Simulation summary

Q: What does TPSS give for thiospinel Co₃S₄ (remark: doubtful: it includes the strain energy of another functional's geometry)?
A: The enthalpy of formation is -0.38 eV per atom.
When Co3S4 (Fd-3m) is measured, the formation enthalpy is -358.99 kJ/mol (298 K).

Q: What does PBE+D3 give for In2TeSe (R3m)?
A: The enthalpy of formation is -0.44 eV per atom.

Q: What does revPBE give for monoclinic YInGa₄Al₂N₈ (Pm) (remark: doubtful: it includes the strain energy of another functional's geometry)?
A: The enthalpy of formation is -0.46 eV per atom.

Q: What does r²SCAN give for NaLiCl2 (R-3m)?
A: The enthalpy of formation is -2.07 eV per atom.

Task: estimate the r2SCAN+rVV10 result for orthorhombic Sc₃AlInN₅ (Imm2) (remark: doubtful: it includes the strain energy of another functional's geometry).
Answer: enthalpy of formation -1.58 eV per atom

Task: estimate the SevenNet-l3i5 (machine-learned potential) result for PtF4 (Fdd2).
Answer: enthalpy of formation -1.26 eV per atom
In experiments on it, the formation enthalpy is -681.2 kJ/mol, or -1.412 eV per atom (at 298 K, by solution calorimetry).

Q: What does r²SCAN give for MgCdZn6O8 (Cm)?
A: The enthalpy of formation is -1.71 eV per atom.

Task: estimate the LDA result for monoclinic ordered Hf₀.₅Zr₀.₅Cl₄ (P2) (remark: doubtful: it includes the strain energy of another functional's geometry).
Answer: enthalpy of formation -2.02 eV per atom

Q: What does optB88-vdW give for monoclinic TiMoSi₂ (P2₁/m)?
A: The enthalpy of formation is -0.41 eV per atom.

Q: What does PBE+rVV10L give for tetragonal MoCrAl (I4mm) (remark: doubtful: it includes the strain energy of another functional's geometry)?
A: The enthalpy of formation is -0.09 eV per atom.

Task: estimate the MACE-MPA-0 (machine-learned potential) result for tetragonal BaNi₂P₂ (I4/mmm).
Answer: enthalpy of formation -0.80 eV per atom

Task: estimate the PBEsol result for monoclinic Ba₄Y₂ScInSe₁₀ (Cm).
Answer: enthalpy of formation -1.79 eV per atom

Q: What does PW91 give for CaMg4Y (P-6m2) (remark: doubtful: it includes the strain energy of another functional's geometry)?
A: The enthalpy of formation is -0.10 eV per atom.

Q: What does PET-MAD-S 1.6 (machine-learned potential) give for La2Pd4Ga3Al3 (P6/mmm)?
A: The enthalpy of formation is -0.86 eV per atom.

Task: estimate the SevenNet-0 (machine-learned potential) result for Li4H8O4BrCl3 (Pm).
Answer: enthalpy of formation -1.39 eV per atom

Task: estimate the r2SCAN+rVV10 result for tetragonal PbSn₄Se₅ (I4/mmm) (remark: doubtful: it includes the strain energy of another functional's geometry).
Answer: enthalpy of formation -0.50 eV per atom